DFT results

Q: What does r²SCAN give for SnPbZrTiO6 in Imm2 (-1.2% biaxial strain in the (001) plane)?
A: The hole effective mass (harmonic mean over directions) is 0.619 m₀, the strain-induced change in total energy is 1.271 meV per atom and the average in-plane stress (σxx + σyy)/2 (tensile > 0) is -1.224 GPa.

Task: estimate the PET-OMat-S (machine-learned potential) result for AgH₂N in I-4 (at 2 GPa).
Answer: average volume per atom 10.7 Å3/atom

Q: What does PBEsol give for an atomically thin sheet of Ge₂PBr (-2% biaxial strain in its plane) (remark: doubtful)?
A: The electron effective mass m* is 0.38 m₀.

Task: estimate the PET-MAD-S 1.6 (machine-learned potential) result for Au₃CuSn₄ in P-3m1 (+0.8% uniaxial strain along [1-100]).
Answer: strain-induced change in total energy 0.216 meV per atom and σ_uniaxial (tensile > 0) 0.388 GPa

Q: What does PBE give for CrB-type CaSi in Cmcm (-1% uniaxial strain along [010])?
A: The average DOS within approximately ±0.2 eV of the Fermi level is 0.441 states/eV per atom, the mean carrier speed at the Fermi energy is 3.648 10⁵ m/s, the strain-induced change in total energy is 0.634 meV per atom and the σ_uniaxial (tensile > 0) is -0.850 GPa.

Q: What does PBEsol give for HfTiO₄ in I4₁/amd?
A: The εs is 23.7.
When HfTiO4 (Pbcn) is measured, the static permittivity is 33.3 (ceramic, quenched (high) form).

Task: estimate the PBEsol result for In₂GaNAs₂ in Imm2.
Answer: average DOS within approximately ±0.2 eV of the Fermi level 0.109 states/eV per atom

Q: What does GFN1-xTB (tight binding) give for ZrSi5C6 in P31m (remark: without LO-TO splitting)?
A: The top zone-centre optical mode is 792 cm^-1.

Q: What does r²SCAN give for Pb₂SeCTe₅ in P3m1 (on the lattice of Sn2SeCTe5)?
A: The theoretical VBM–CBM gap is 0.00 eV.

Q: What does PBE give for Na₅LiS₆ in Amm2 (at 0.5 GPa)?
A: The unit cell dimension a is 5.327 Å, the lattice parameter b is 13.01 Å, the c lattice constant is 7.476 Å, the D_calc is 2.014 g/cm³, the mean nearest-neighbor separation is 2.487 Å and the shortest Na nearest-neighbour distance is 2.850 Å.

Task: estimate the PET-OMat-S (machine-learned potential) result for Pb₃SiSe in P3m1.
Answer: softest optical mode frequency at q = 0 (negative if unstable) 19.08 cm^-1

Q: What does PBEsol give for ZrMoSiGe in Pmmm (at 3 GPa)?
A: The average volume per atom is 15.9 Å3/atom.

Task: estimate the PBEsol result for ZnSe in P6₂22 (remark: without LO-TO splitting).
Answer: top zone-centre optical mode 239 cm^-1
Experimentally, ZnSe (zinc blende, F-43m) has a highest zone-centre phonon of 205 cm⁻¹ (powder, 300 K, Raman scattering).

Task: estimate the HSE06@PBE result for InGa₂BN₄ in Cm (at 5 GPa).
Answer: theoretical VBM–CBM gap 2.38 eV

Task: estimate the r²SCAN result for BaSrNiWO₆ in F-43m (-1.6% uniaxial strain along [001]).
Answer: D_calc 7.385 g/cm³, mean nearest-neighbor separation 2.111 Å, shortest Sr nearest-neighbour distance 2.810 Å, maximum distance from Sr to its first-shell neighbors 2.839 Å and ⟨ε⊥⟩ 0.495 %

Q: What does LDA give for Ta3Ni2Al4 in C222?
A: The average DOS within approximately ±0.2 eV of the Fermi level is 0.781 states/eV per atom.

Q: What does rVV10 give for SnZnTe₂ in P-6m2?
A: The average volume per atom is 37.4 Å3/atom.

Q: What does MACE-MPA-0+D3(BJ) (machine-learned potential) give for LiZnVS4 in I-4 (at 0.5 GPa)?
A: The isotropic shear modulus μ (Hill approximation) is 13.35 GPa, the VRH Young's modulus is 35.32 GPa, the second-order elastic constant C11 is 45.72 GPa, the second-order elastic constant C12 is 21.27 GPa, the second-order elastic constant C13 is 29.37 GPa and the second-order elastic constant C33 is 51.78 GPa.

Task: estimate the PBE+D3(BJ) result for NaLiBa2As2 in P-62m.
Answer: electron effective mass m* 0.23 m₀

Task: estimate the PBEsol result for IrCu in P-6m2 (on the lattice of NiCu).
Answer: theoretical VBM–CBM gap 0.00 eV

Q: What does PBEsol give for Cu₂Sc₂S₃Se in C2?
A: The unit cell dimension a is 12.48 Å, the lattice parameter b is 5.503 Å, the c lattice constant is 5.339 Å, the D_calc is 3.894 g/cm³, the mean nearest-neighbor separation is 2.334 Å and the lattice parameter β (conventional cell) is 114.1 deg.

Q: What does PBE give for BaLaAlO₄ in I4mm?
A: The average volume per atom is 13.9 Å3/atom.

Task: estimate the PET-OMat-S (machine-learned potential) result for YScInN₃ in Imm2.
Answer: K0 161 GPa

Task: estimate the PET-OMAD-S (machine-learned potential) result for Ta₂S₅ in Cmmm (at 4.5 GPa).
Answer: average volume per atom 22.5 Å3/atom

Q: What does MS2 give for Er3AlN in Pm-3m?
A: The net magnetic moment μ is 1.71 Bohr magnetons per atom.

Task: estimate the rev-vdW-DF2 result for PbSiCSn in P3m1.
Answer: heat of formation 0.31 eV/atom

Task: estimate the PBEsol result for CuGaSSe in Cc (remark: doubtful).
Answer: shortest Ga nearest-neighbour distance 2.307 Å

Q: What does LDA give for W₃MoSe₂Te₆ in Pm?
A: The average DOS within approximately ±0.4 eV of the Fermi level is 0.296 states/eV per atom.

Task: estimate the PBE result for InGa₂AlO₆ in R3 (+1.5% uniaxial strain along [0001], other dimensions held).
Answer: theoretical Eg (direct) 2.667 eV

Q: What does HSE06 give for Rb₂PtF₆ in P-3m1?
A: The theoretical VBM–CBM gap is 4.80 eV.

Task: estimate the PBEsol result for smithsonite (ZnCO₃) in R-3c (+0.5% biaxial strain in the (0001) plane).
Answer: theoretical Eg (direct) 4.543 eV

Q: What does PBE give for TaNbVN₃ in P3m1 (+3.6% biaxial strain in the (0001) plane, other dimensions held)?
A: The theoretical VBM–CBM gap is 0.00 eV.